Calculations on tetragonal Ba2Na2OTe2 (space group I4/mmm, No. 139) with HSE06 yield a calculated smallest direct band-gap energy Eg,dir of 2.90 eV and a theoretical density of 4.29 g/cm^3.
With HSE06, we obtain for cubic VAg3Te4 (space group P-43m, No. 215) a calculated smallest direct band-gap energy Eg,dir of 1.39 eV.
Calculations on orthorhombic CoBi2O2F4 (space group Cmce, No. 64) with r2SCAN+rVV10 yield a calculated smallest direct band-gap energy Eg,dir of 1.32 eV.
Calculations on RbPd2Br5 (space group C2/c) with HSE06 yield a calculated smallest direct band-gap energy Eg,dir of 1.82 eV.
With HSE06, we obtain for γ-triphosphorus pentanitride (space group Imm2, No. 44) a calculated smallest direct band-gap energy Eg,dir of 4.03 eV.
Calculations on KNaMgTe2 (space group Ima2) with PBE yield a calculated smallest direct band-gap energy Eg,dir of 2.18 eV.
Calculations on AgCd2GaTe4 (space group I-42m) with HSE06 yield a calculated smallest direct band-gap energy Eg,dir of 1.34 eV and a theoretical density of 5.72 g/cm^3.
With r2SCAN, we obtain for monoclinic CoCuRbF6 (space group C2/c, No. 15) a calculated smallest direct band-gap energy Eg,dir of 0.49 eV.
Calculations on monoclinic bismuth arsenate (space group C2/c, No. 15) with HSE06 yield a calculated smallest direct band-gap energy Eg,dir of 3.95 eV.
With r2SCAN+rVV10, we obtain for monoclinic InTlF2 (space group P21/m, No. 11) a calculated smallest direct band-gap energy Eg,dir of 1.54 eV.
Calculations on monoclinic In5CuTe8 (space group C2, No. 5) with HSE06 yield a calculated smallest direct band-gap energy Eg,dir of 0.97 eV and a calculated energy gap including spin-orbit interaction of 0.78 eV. In experiments on In5CuTe8 (alloy, I-42m), the band gap is 0.94 eV (UV-vis absorption).
Calculations on Fe5TiNbO12 (space group R3) with r2SCAN+rVV10 yield a calculated smallest direct band-gap energy Eg,dir of 1.58 eV.
With HSE06, we obtain for orthorhombic InTlBr2 (space group Amm2, No. 38) a calculated smallest direct band-gap energy Eg,dir of 2.13 eV.
With PBE, we obtain for orthorhombic bismuth selenochloride (space group Pnma, No. 62) a calculated smallest direct band-gap energy Eg,dir of 1.64 eV.
With r2SCAN+U, we obtain for CsCoCl3 (space group P63/mmc) a calculated smallest direct band-gap energy Eg,dir of 3.11 eV.
With r2SCANh, we obtain for Li3TlO2 (space group P4/nmm) a calculated smallest direct band-gap energy Eg,dir of 2.67 eV and a theoretical density of 6.21 g/cm^3.